Simulation summary

Q: What does PBE0 give for CdI2-type CoI<sub>2</sub>?
A: The computed energy gap is 3.50 eV.

Task: estimate the r2SCAN+D3 result for LiCa<sub>3</sub>OsO<sub>6</sub> [R-3c, #167].
Answer: local spin moment on Os 1.30 μB
In experiments on it, the ordered moment is 2.2 μB (for Os, neutron powder diffraction).

Q: What does r2SCANh give for KH3Se2O6 [Pbcn]?
A: The ΔE<sub>f</sub> is -1.09 eV per atom.
In experiments on it, the formation enthalpy is -1329.1 kJ/mol, or -1.1479 eV/atom (polycrystal, 298.15 K, solution calorimetry).

Task: estimate the r2SCAN+D4 result for Pb5Ge3O11 [P3].
Answer: ΔE<sub>f</sub> -1.60 eV per atom

Task: estimate the BEEF-vdW result for Na2Ga2GeS6 [Fdd2].
Answer: ΔE<sub>f</sub> -0.85 eV per atom

Task: estimate the r²SCAN result for bixbyite Y<sub>2</sub>O<sub>3</sub>.
Answer: volume 14.9 Å³ per atom
When it is measured, the volume is 14.87 Å³/atom (diffraction).

Q: What does PBE0 give for Ba<sub>2</sub>BiInSe<sub>5</sub> [Cmc2<sub>1</sub>, #36] (at the r2SCAN+rVV10 geometry)?
A: The computed smallest valence-to-conduction band separation at the same k-point is 2.73 eV.

Task: estimate the B3LYP result for Na<sub>2</sub>SO<sub>3</sub> [P-3, #147].
Answer: ΔE<sub>f</sub> -1.77 eV per atom
As measured, Na2SO3 (P-3) has a formation enthalpy of -1100.8 kJ/mol, or -1.9015 eV/atom (298 K).

Q: What does B3LYP give for Cd<sub>2</sub>SiO<sub>4</sub> [Fddd, #70]?
A: The unit cell dimension a is 6.116 Å, the b is 10.025 Å and the cell length c is 11.866 Å.
Experimentally, Cd2SiO4 (Fddd) has a = 6.011 Å (single crystal, single-crystal X-ray diffraction, on the paper's own axes).

Q: What does r2SCAN+U give for hercynite (FeAl<sub>2</sub>O<sub>4</sub>)?
A: The bulk modulus K is 206 GPa.
Measurements on it find a bulk modulus of 193.9 GPa (normal spinel, literature compression study).

Q: What does vdW-DF3-opt2 give for Cs2AgF4 [Cmce] (remark: in its own antiferromagnetic order)?
A: The magnetic moment per atom is 0.00 μ_B/atom.
Experiment gives it a saturation moment per atom of 0.1286 μB (saturation magnetization).

Task: estimate the r2SCAN-L result for CeB<sub>4</sub> [P4/mbm, #127].
Answer: ΔE<sub>f</sub> -0.65 eV per atom